1. orthorhombic La3Al2Si2 in Immm, #71: DFT-r2SCAN largest atom-resolved magnetic moment 0.19 μB, J_s 0.00 T, abs((N_↑ − N_↓)/(N_↑ + N_↓)) at E_F 0.0 %, min(E_non-FM) − E_FM -5 meV per magnetic atom
2. orthorhombic CaAgBi in Pnma, #62: a learned potential, at 300 K with vibrations, on a structure that the potential relaxed and DFT didn't MLIP atomic volume at 300 K with phonon contributions 26.33 Å^3/atom
3. CsCl-type PdIn: DFT-PBEsol enthalpy of formation -0.53 eV per atom; vs measured: formation enthalpy = -122.8 kJ/mol (powder, 320 K, liquid-tin solution calorimetry)
4. Ti3VC4 in Pm-3m: DFT-r2SCAN ρ(300 K) 29.5 μΩ·cm